Computed values

Ga$_{3}$SbS$_{4}$ in #139, (100) facet, 8.1 Å film; MACE-MPA-0 (machine-learned potential); specific surface energy 0.04 J m⁻²
ordered Cd$_{0.5}$Zn$_{0.5}$S$_{0.5}$Se$_{0.5}$ in #26; GLLB-SC; theoretical direct band gap 2.034 eV; vs observed: Cd0.5Zn0.5S0.5Se0.5 (wurtzite, P63mc): band gap = 2.43 eV (film, 300 K, optical transmission)